Simulation summary

With PET-MAD-S 1.6 (machine-learned potential), we obtain for Mg2AsI (space group R3m) a softest optical mode frequency at q = 0 (negative if unstable) of 37.08 1/cm.
Calculations on Ta2Ti3Si (space group P63/mmc) with PET-OMat-S (machine-learned potential) (remark: doubtful: it relaxed to a cell whose proportions differ from the given one's by over 8%) yield a softest optical mode frequency at q = 0 (negative if unstable) of -117.1 1/cm.
Calculations on t-ZrO2 (-2% uniaxial strain parallel to [110]) with HSE06@PBE yield a calculated band gap Eg of 6.1 eV. In experiments on unstrained ZrO2 (tetragonal, P42/nmc), the band gap is 5.8 eV.
With DFT-PBEsol, we obtain for MgCdSSe (space group Pmm2) (-3% biaxial strain in the (001) plane, other dimensions held) a strain energy per atom of 17.63 meV atom⁻¹ and a mean biaxial stress (tension positive) of -3.966 GPa.
Calculations on HfWO5 (space group Pmn21) (biaxial ε∥ = -1%, (010) plane) with DFT-PBE (remark: doubtful) yield a directionally averaged hole effective mass (harmonic mean) of 2.317 mₑ.
With MACE-MPA-0 (machine-learned potential), we obtain for TiMo4Cr3N8 (space group P3m1) a volume of 9 Å³/atom.
Calculations on MgGeN2 (space group P3m1) with MACE-MPA-0 (machine-learned potential) yield an arithmetic mean of the Voigt and Reuss shear moduli of 67.71 GPa, a polycrystalline Young's modulus (Hill) of 172.9 GPa, an elastic stiffness coefficient c11 of 227.2 GPa, an elastic stiffness coefficient c12 of 83.29 GPa, an elastic stiffness coefficient c13 of 68.95 GPa and an elastic stiffness coefficient c33 of 266.5 GPa.
With DFT-r2SCAN, we obtain for Sr2Ca2Sb2O (space group Imm2) a volume of 28 Å³/atom.
With PET-OMAD-S (machine-learned potential), we obtain for WNb3 (space group R-3m) a softest optical mode frequency at q = 0 (negative if unstable) of 125.3 1/cm.
Calculations on ZrRuN2 (space group P4/mmm) (cell parameters taken from ZrCrN2) with DFT-PBEsol yield an isotropic aggregate VP of 7.097 km/s, a transverse acoustic velocity vT in polycrystalline form of 3.200 km/s and an elastic-constant Debye temperature TD of 490.2 K.
Calculations on akimotoite (MgSiO3) (space group R-3) with DFT (LDA) (remark: doubtful: it includes the strain energy of another functional's geometry) yield a formation energy of -3.0 eV atom⁻¹. In experiments on it, the formation enthalpy is -1490 kJ/mol (ilmenite, 298 K).
With DFT-PBEsol, we obtain for ordered InTe0.5S0.5 (space group R-3m) a volume of 25 Å³/atom.
Calculations on perovskite KMgF3 (space group Pm-3m) (+3% uniaxial strain parallel to [110]) with PBE+D4 yield a calculated band gap Eg of 6.7 eV.
Calculations on Al2S3 (space group R-3c) (biaxial ε∥ = +1%, (0001) plane) with SevenNet-l3i5 (machine-learned potential) (remark: without LO-TO splitting) yield a highest Γ-point phonon frequency of 402 1/cm.
With DFT-PBEsol, we obtain for Si2CGe (space group Pm) a volume of 15 Å³/atom.
With rev-vdW-DF2, we obtain for HfPtS4 (space group P2/m) a directionally averaged hole effective mass (harmonic mean) of 0.572 mₑ.
Calculations on B2 ScAg (space group Pm-3m) with DFT-PBEsol yield a compression modulus of 92 GPa.
Calculations on a 2D slab of GeSe (ε_biax = -1.5% in plane) with DFT-PBE yield a strain energy per atom of 3.032 meV atom⁻¹ and a mean normal membrane stress (tension positive) of -0.803 N/m.
With vdW-DF, we obtain for Nb3PtSi4 (space group Pm) a calculated band gap Eg of 0.0 eV.
Calculations on SnZnSeTe (space group Pm) with revTPSS (remark: doubtful: it includes the strain energy of another functional's geometry) yield a formation energy of -0.3 eV atom⁻¹.
Calculations on Sr2RuSnO6 (space group C2/m) (under uniaxial strain of +1% in the [100] direction, other dimensions fixed) with SevenNet-l3i5 (machine-learned potential) yield a strain energy per atom of 0.954 meV atom⁻¹ and a uniaxial stress (+ tensile, − compressive) of 2.293 GPa.
Calculations on hcp Ni (space group P63/mmc) with MACE-MPA-0 (machine-learned potential) yield a volume of 11 Å³/atom. Experiment gives Ni (Fm-3m) a volume of 10.94 Å³/atom (293 K, diffraction).
Calculations on MgRhGe3 (space group I4mm) with LAK yield a mean density of states in a window of roughly ±0.2 eV centred on EF of 0.323 states/eV per atom.
Calculations on FeAs (space group P63/mmc) with DFT-PBEsol yield a net magnetization of 0.4 Bohr magnetons per atom.
With RPBE, we obtain for Cs2TlNiF6 (space group Fm-3m) (P = 5 GPa) a volume of 18 Å³/atom.
With DFT (LDA), we obtain for CoNi7Si3Ge (space group Pm) (+2.4% uniaxial strain parallel to [001]) a mean density of states in a window of roughly ±0.4 eV centred on EF of 0.445 states/eV per atom.
With EAM (force field), we obtain for Fe3CoNi8 (space group Pmmm) an arithmetic mean of the Voigt and Reuss shear moduli of 67.82 GPa, a polycrystalline Young's modulus (Hill) of 178.2 GPa, a Poisson's ratio from the Hill-averaged bulk and shear moduli of 0.314, an isotropic aggregate VP of 5.371 km/s, a transverse acoustic velocity vT in polycrystalline form of 2.798 km/s and an elastic-constant Debye temperature TD of 417.6 K.
With DFT-PBEsol, we obtain for RuZr2NbN4 (space group Cmmm) a volume of 11 Å³/atom.
Calculations on TaW3Mo2N6 (space group P3m1) (biaxial ε∥ = -1.6%, (0001) plane) with PET-OMat-S (machine-learned potential) yield a volume of 10 Å³/atom.
With LAK, we obtain for LuScSi2O7 (space group C2) a calculated band gap Eg of 5.3 eV.
Calculations on ordered GaTe0.25Se0.5S0.25 (space group Cm) with HSE06@PBE yield a calculated band gap Eg of 1.0 eV.
Calculations on CoPtPd2Si4 (space group Pm) (+2% uniaxial strain parallel to [010]) with PET-OMat-S (machine-learned potential) yield a volume of 14 Å³/atom.